First-principles data

| Formula | Symmetry | Functional | Remark | Result | experiment |
|---|---|---|---|---|---|
| B1 Hf2 | No. 166 | vdW-DF3-opt2 | - | ΔE_f -0.49 eV per atom | - |
| ZnTiTeO6 | P312 | HSE06+BSE | - | binding energy E_b of the lowest-energy direct exciton 0.531 eV; energy of the lowest optically active exciton 3.379 eV; n(589 nm) with excitonic effects 2.266 | - |
| Mo1 O8 V2 | No. 35 | r2SCAN | - | mean atomic volume 13.1 Å³ per atom | volume = 13.18 Å³/atom (diffraction) |
| As1 Br6 Cs2 Na1 | No. 225 | LDA | - | ΔE_f -1.52 eV per atom | - |
| ordered Ta₁.₅Nb₀.₅Ru | No. 38 | r2SCAN | - | ΔE_f -0.31 eV per atom | - |
| N4 Sc2 Zr3 | No. 164 | PET-OMAD-S (machine-learned potential) | without LO-TO splitting | top zone-centre optical mode 562 cm^-1 | - |
| hexagonal Ni₃Sn | - | r2SCAN+rVV10 | - | mean atomic volume 12.4 Å³ per atom | volume = 12.89 Å³/atom (diffraction) |
| C1 N2 Ta2 Ti1 | No. 40 | r2SCAN | - | intrinsic resistivity at 300 K 99.3 uOhm cm | - |